DFT results

NiHfAs₂ (space group Pnma, No. 62) was studied in DFT-r2SCAN, where its a equals 5.648 angstrom, its length of lattice vector b equals 3.612 angstrom, its unit-cell edge length c equals 13.02 angstrom, its volumetric mass density equals 9.678 g/cc, its average nearest-neighbor distance ⟨dNN⟩ equals 2.464 angstrom and its separation of the closest pair of atoms equals 2.380 angstrom.

Within DFT-r2SCAN, a Bi atom occupying a Sn lattice site in a sheet of HfZrSnS₆ (1 in every 4 substituted) is found to have an a of 6.408 angstrom, a thickness between the outermost atoms of 2.945 angstrom, an average distance from the impurity site to the 6 nearest atoms of 2.707 angstrom and a relative variation of the area per atom of 1.072 %.

Within DFT-r2SCAN, an O atom occupying a C lattice site in YCoC (space group P4₂/mmc, No. 131) (1 in every 8 substituted) is found to have an a of 3.633 angstrom, a unit-cell edge length c of 6.857 angstrom, an average distance from the impurity site to the 2 nearest atoms of 1.890 angstrom and a per-atom volume change ΔV/V0 of -0.844 %.

Ga substituting for Sn in Mg2Sn2GeO8 (space group C2/m) (1 in 4) was studied in DFT-r2SCAN, where its a equals 11.68 angstrom, its length of lattice vector b equals 3.062 angstrom, its unit-cell edge length c equals 9.846 angstrom, its average distance from the impurity site to the 6 nearest atoms equals 2.078 angstrom and its per-atom volume change ΔV/V0 equals -1.840 %.

Within DFT-HSE06, Sc substituting for Y in β-Y2Si2O7 (space group C2/m) (16.7% Sc) is found to have an a of 6.806 angstrom, a length of lattice vector b of 8.900 angstrom, a unit-cell edge length c of 4.720 angstrom, an average distance from the impurity site to the 6 nearest atoms of 2.129 angstrom and a per-atom volume change ΔV/V0 of -2.277 %.

Within DFT-HSE06, CaC₂-III is found to have an a of 7.199 angstrom, a length of lattice vector b of 3.834 angstrom and a unit-cell edge length c of 7.378 angstrom. When it is measured, a = 7.226, b = 3.853, c = 7.376 Å (X-ray powder diffraction refinement, on the paper's own axes).

WCo₈ (space group I4/mmm, No. 139) was studied in DFT-PBEsol, where its a equals 7.446 angstrom, its unit-cell edge length c equals 3.497 angstrom, its volumetric mass density equals 11.22 g/cc, its average nearest-neighbor distance ⟨dNN⟩ equals 2.426 angstrom and its separation of the closest pair of atoms equals 2.415 angstrom.

P substituting for Se (site 1 of 2) in Ag2Ga2Se3Te (space group C2) (1 in 12) was studied in DFT-r2SCAN, where its a equals 12.77 angstrom, its length of lattice vector b equals 6.000 angstrom, its unit-cell edge length c equals 6.128 angstrom, its average distance from the impurity site to the 4 nearest atoms equals 2.368 angstrom and its per-atom volume change ΔV/V0 equals -1.061 %.

CSiO₄ (space group P2₁, No. 4) was studied in DFT-r2SCAN, where its a equals 4.466 angstrom, its length of lattice vector b equals 4.294 angstrom and its unit-cell edge length c equals 6.158 angstrom.

Within DFT-r2SCAN, Zn5SSe3Te (space group P1) is found to have an a of 4.035 angstrom, a length of lattice vector b of 5.686 angstrom and a unit-cell edge length c of 10.67 angstrom.

Within DFT-r2SCAN, ordered Mg₀.₂₅Hg₀.₂₅Zn₀.₅Te (space group I4̄, No. 82) is found to have an a of 6.366 angstrom and a unit-cell edge length c of 12.43 angstrom.

Within DFT-r2SCAN, a Ge atom occupying an Al lattice site in CuGa₄Al (space group I4/mcm, No. 140) (1 in every 4 substituted) is found to have an a of 6.287 angstrom, a unit-cell edge length c of 10.05 angstrom, an average distance from the impurity site to the 10 nearest atoms of 2.745 angstrom and a per-atom volume change ΔV/V0 of 0.894 %.

Within DFT-r2SCAN, a H atom occupying an O lattice site (3-fold site) in InGaZnO₄ (space group Cmcm, No. 63) (12.5% H doping) is found to have an a of 5.818 angstrom, a length of lattice vector b of 9.185 angstrom, a unit-cell edge length c of 6.423 angstrom, an average distance from the impurity site to the 3 nearest atoms of 2.074 angstrom and a per-atom volume change ΔV/V0 of 2.933 %.

TaSnSe₄ (space group C2/m, No. 12) was studied in r2SCAN+D3(BJ), where its a equals 13.82 angstrom, its length of lattice vector b equals 3.657 angstrom, its unit-cell edge length c equals 6.749 angstrom, its volumetric mass density equals 6.825 g/cc, its average nearest-neighbor distance ⟨dNN⟩ equals 2.614 angstrom and its average distance d_avg from Ta to the 6 nearest atoms equals 2.598 angstrom.

Within DFT-r2SCAN, Pb2Cd6Se5Te3 (space group P1) is found to have an a of 4.466 angstrom, a length of lattice vector b of 8.474 angstrom and a unit-cell edge length c of 14.63 angstrom.

Within DFT-r2SCAN, Mg₂C₃ (space group C2/m, No. 12) is found to have an a of 4.773 angstrom, a length of lattice vector b of 4.678 angstrom and a unit-cell edge length c of 5.011 angstrom. In experiments on it, a = 4.831, b = 4.7 Å (synchrotron powder X-ray diffraction, on the paper's own axes).

Within DFT-r2SCAN, Ba3Ga2Si4 (space group C2/m) is found to have an a of 12.60 angstrom, a length of lattice vector b of 4.199 angstrom, a unit-cell edge length c of 8.877 angstrom, a volumetric mass density of 4.696 g/cc, an average nearest-neighbor distance ⟨dNN⟩ of 2.757 angstrom and a lattice angle β of the conventional cell of 90.48 deg.

SrPtO₃ (space group R3̄, No. 148) was studied in DFT-HSE06, where its a equals 5.502 angstrom, its unit-cell edge length c equals 15.94 angstrom, its volumetric mass density equals 7.887 g/cc, its average nearest-neighbor distance ⟨dNN⟩ equals 2.083 angstrom and its separation of the closest pair of atoms equals 2.020 angstrom.

Within DFT-r2SCAN, an Al atom occupying a Zn lattice site (site 2 of 4) in ordered Hg₀.₅Zn₀.₅S₀.₇₅Te₀.₂₅ (space group Pm, No. 6) (1 in every 8 substituted) is found to have an a of 7.171 angstrom, a length of lattice vector b of 4.102 angstrom, a unit-cell edge length c of 13.64 angstrom, an average distance from the impurity site to the 4 nearest atoms of 2.386 angstrom and a per-atom volume change ΔV/V0 of 1.081 %.

As substituting for S (site 6 of 7) in MgCd2Zn4S7 (space group Cm) (1 in 14) was studied in DFT-r2SCAN, where its a equals 28.45 angstrom, its length of lattice vector b equals 3.869 angstrom, its unit-cell edge length c equals 5.635 angstrom, its average distance from the impurity site to the 4 nearest atoms equals 2.544 angstrom and its per-atom volume change ΔV/V0 equals 0.899 %.

rhombohedral InSe was studied in r2SCAN+D3(BJ), where its a equals 4.023 angstrom and its unit-cell edge length c equals 25.30 angstrom. In experiments on it, a = 4.002, c = 24.961 Å (γ, single crystal).

Within DFT-HSE06, Ge (space group P42/mnm) is found to have an a of 5.593 angstrom, a unit-cell edge length c of 10.02 angstrom, a volumetric mass density of 4.617 g/cc, an average nearest-neighbor distance ⟨dNN⟩ of 2.463 angstrom and a smallest separation between two non-hydrogen atoms of 2.463 angstrom. Measurements on Ge (α, Fd-3m) find a density of 5.32 g/cm³.

Pb substituting for Pt (next to 2 Cu and 10 Pt) in Pt7Cu (space group Fm-3m) (14.3% Pb) was studied in DFT-r2SCAN, where its a equals 7.968 angstrom, its average distance from the impurity site to the 12 nearest atoms equals 2.817 angstrom and its per-atom volume change ΔV/V0 equals 6.276 %.

Within DFT-r2SCAN, Mg₃Zn₃Se₄Te₂ (space group P3m1, No. 156) is found to have an a of 4.220 angstrom and a unit-cell edge length c of 20.67 angstrom.